crystal & space group & theory & result & experiment \\
\hline
TaNb$_{2}$MoCo$_{8}$ & P$\bar{4}$m2 & DFT (PBE) & formation enthalpy -0.10 eV/atom & - \\
Ag$_{2}$PbO$_{2}$ & C2/c & DFT (PBE) & cell parameter a 8.798 Å; lattice constant b 9.129 Å; length of lattice vector c 6.238 Å; ρ$_{calc}$ 8.094 g/cc; mean nearest-neighbor separation 2.140 Å; β angle of the conventional unit cell 131.8 deg & b = 8.704 Å (crystal structure refinement, on the paper's own axes) \\